First-principles data

rigid-ion Morse (force field) gives Ba3ZrSn2O9 [Cmmm, orthorhombic] (remark: without LO-TO splitting) a highest optical phonon frequency at Γ of 856 1/cm.
DFT (r2SCAN) predicts that MgCdZn2O4 [Cm, monoclinic] has a theoretical minimum direct band gap of 1.311 eV.
r2SCAN+rVV10 predicts that InBr [Cmcm] (+2% uniaxial strain along [100]) has a V/N of 31.4 A^3/atom. Experimentally, unstrained InBr (Cmcm) has a volume of 32.67 Å³/atom (diffraction).
r2SCANh predicts that Cu2O [Pn-3m] (+2.4% biaxial strain in the (111) plane) has a theoretical bandgap energy of 1.50 eV. In experiments on unstrained Cu2O (cuprite, Pn-3m), the band gap is 2.1 eV.
hybrid DFT (HSE06) gives CdZnTe2 [P3m1, trigonal] (-3% (0001) biaxial strain) a theoretical bandgap energy of 1.62 eV.
DFT (PBE) predicts that Fe2PtPdNi8 [Pm] has a D(E) averaged from about 0.4 eV below to about 0.4 eV above EF of 1.086 states/eV per atom, a spin polarization near the Fermi level of -55.79 % and a maximum site-projected spin moment of 2.951 μB.
PET-OMAD-S (machine-learned potential) gives B2 MgAg [Pm-3m, cubic] (under uniaxial strain of -1.5% in the [110] direction) a V/N of 17.6 A^3/atom. Experimentally, unstrained MgAg (Pm-3m) has a volume of 18.00 Å³/atom (diffraction).
PBE+D3(BJ) predicts that SbTaBi2I2 [P-6m2, hexagonal] has a V/N of 28.5 A^3/atom.
SevenNet-l3i5 (machine-learned potential) predicts that a two-dimensional crystal of PdTiMoSe6 (biaxially strained in plane by -1.2%) has a strain energy of 1.807 meV per atom and a mean normal membrane stress (tension positive) of -0.734 N/m.
GFN1-xTB (tight binding) gives In3GaN4 [P3m1, trigonal] a V/N of 16.1 A^3/atom.
hybrid DFT (HSE06) predicts that Ba2CaZr3O9 [P-3m1, trigonal] has a theoretical minimum direct band gap of 4.969 eV.
DFT (r2SCAN) gives InMnHfF7 [Cmcm] a maximum site-projected spin moment of 4.650 μB.
PET-OMat-S+D3(BJ) (machine-learned potential) gives GaAl6PAs6 [Imm2] a V/N of 22.4 A^3/atom.
DFT (PBE) gives La2VCo16 [R3m, rhombohedral] a ΔHf of -0.05 eV per atom.
DFT (PBEsol) gives Li2CdZnP2 [R3m, rhombohedral] (-2% (0001) biaxial strain) a V/N of 16.3 A^3/atom.
PET-OMAD-S (machine-learned potential) gives Cd4SnSeTe4 [R3m] a lowest zone-center optical phonon frequency (negative if imaginary) of 29.90 1/cm.
PBEsol+D3(BJ) gives rhombohedral antimony [R-3m, rhombohedral] (+3.6% (0001) biaxial strain) a V/N of 28.8 A^3/atom. As measured, unstrained Sb (R-3m) has a volume of 30.14 Å³/atom (diffraction).
PBE+D3 predicts that SiS2-type beryllium chloride has a theoretical bandgap energy of 6.51 eV.
rSCAN gives a sheet of GaSbSe2Te (+1.5% biaxial strain in its plane) a theoretical bandgap energy of 0.34 eV.
PBE0@PBE gives BaCaSn2O6 [P4/mmm, tetragonal] (using the BaPbSn2O6 cell parameters) a theoretical minimum direct band gap of 3.635 eV.
DFT (PBE) gives Co (cobalt) [Fd-3m, cubic] a D(E) averaged from about 0.2 eV below to about 0.2 eV above EF of 1.097 states/eV per atom, a spin polarization near the Fermi level of -74.54 % and a maximum site-projected spin moment of 1.895 μB. Measurements on Co (P63/mmc) find an ordered moment of 1.72 μB (for Co, 0 K, neutron diffraction).
MACE-MPA-0 (machine-learned potential) gives RbTe2O6 [Fd-3m, cubic] (remark: without LO-TO splitting) a highest optical phonon frequency at Γ of 506 1/cm.
LAK predicts that MgGeO2 [P4mm, tetragonal] has a CBM effective mass of 0.54 m_e.
DFT (PBE) gives a sheet of BiSbSe3 a mh* (harmonic average over directions) of 0.508 m_e.